Calculated properties

We ran GFN1-xTB (tight binding) on rock-salt titanium(IV) carbide in No. 225 (+1% equibiaxial strain in (111)) and found that its volume is 10 Å³/atom. In the lab, unstrained TiC (Fm-3m) shows a volume of 10.13 Å³/atom (diffraction).
We ran AM05 on Zn4SSe2Te in No. 156 and found that its calculated smallest direct gap is 0.491 eV.
We ran MACE-MPA-0 (machine-learned potential) on yttrium orthoniobate (YNbO4) in No. 119 and found that its volume is 15 Å³/atom. Measurements on YNbO4 (C2/c) find a volume of 12.22 Å³/atom (diffraction).
We ran DFT-PBEsol on SnSrRu2O6 in No. 44 and found that its formation energy is -1.5 eV/atom.
We ran DFT-PBEsol on Ge3Si3N8 in C2 (+2.4% uniaxial strain along [001]) and found that its volume is 10 Å³/atom.
We ran DFT-PBEsol on HfWTi2O8 in No. 47 (+1.6% equibiaxial strain in (001)) and found that its lattice constant a is 3.065 Å, its lattice constant b is 6.707 Å, its lattice constant c is 6.683 Å, its density is 7.084 g/cm³, its mean distance to the nearest neighbour is 2.003 Å and its shortest distance from W to its first shell of neighbours is 1.979 Å.
We ran revTPSS on zinc-blende SiSn (remark: doubtful: it includes the strain energy of another functional's geometry) and found that its energy relative to the P-3m1 structure is -77.58 meV/atom.
When PbTi2SnO6 in P4/mmm is calculated with SevenNet-0 (machine-learned potential) (remark: without LO-TO splitting), the highest zone-center phonon is 663 cm-1.
When cubic lead(II) titanate is calculated with PBE0, the calculated band gap is 3.5 eV.
When VMnNi6 in No. 25 (shear strain of +4.5% between the [010] and [100] directions) is calculated with DFT-PBEsol, the calculated band gap is 0.0 eV.
We ran DFT-HSE06 on CdCu3SnSiO8 in R3m (-3% biaxial strain in the (0001) plane, other dimensions held) and found that its magnetic moment is 0.2 μB/atom.
When Y2ScAlN4 in R-3m is calculated with PET-OMAD-S (machine-learned potential), the bulk modulus is 184 GPa.